WC predicts that cubic LuAg (Pm-3m) has a volume of 21 Å³ per atom. PET-MAD-S 1.6 (machine-learned potential) gives hexagonal diamond Si (P63/mmc) a volume of 20 Å³ per atom. Measurements on Si (Fd-3m) find a volume of 20.02 Å³/atom (298 K, diffraction). MACE-MPA-0 (machine-learned potential) gives trigonal La₂Y₂Lu₂O₉ (P3m1) (uniaxially strained by -1.2% along [0001]) a volume of 14 Å³ per atom. r2SCAN meta-GGA predicts that cubic WNi₂Al (Fm-3m) (under 16 GPa pressure) has a volume of 12 Å³ per atom. PET-MAD-S 1.6 (machine-learned potential) gives β-Li₃PO₄ a volume of 10 Å³ per atom. Experiment gives it a volume of 9.72 Å³/atom (diffraction). PET-MAD-S 1.6 (machine-learned potential) gives TaNb7N8 (Fmm2) (-2% uniaxial strain along [001]) a volume of 11 Å³ per atom. PBE+D3(BJ) gives trigonal In₃GaSe₄ (P3m1) (uniaxially strained by +0.75% along [1-100]) a volume of 28 Å³ per atom. r2SCAN meta-GGA gives rhombohedral Tl₃SbS₃ (R3m) (uniaxially strained by +1.5% along [11-20]) a volume of 29 Å³ per atom.